DFT results

With MACE-MPA-0 (machine-learned potential), we obtain for NbIrTiAl [No. 216] (remark: not the ground state) an atomic volume of 16 Å^3/atom.
With PBEsol, we obtain for NbNO [No. 12] an atomic volume of 13 Å^3/atom. When NbNO (P21/c) is measured, the volume is 10.65 Å³/atom (diffraction).
With HSE06, we obtain for ordered GaP₀.₂₅Sb₀.₇₅ [No. 160] an atomic volume of 27 Å^3/atom.
With HSE12, we obtain for Ti₄AlC₂Se [No. 187] an atomic volume of 13 Å^3/atom.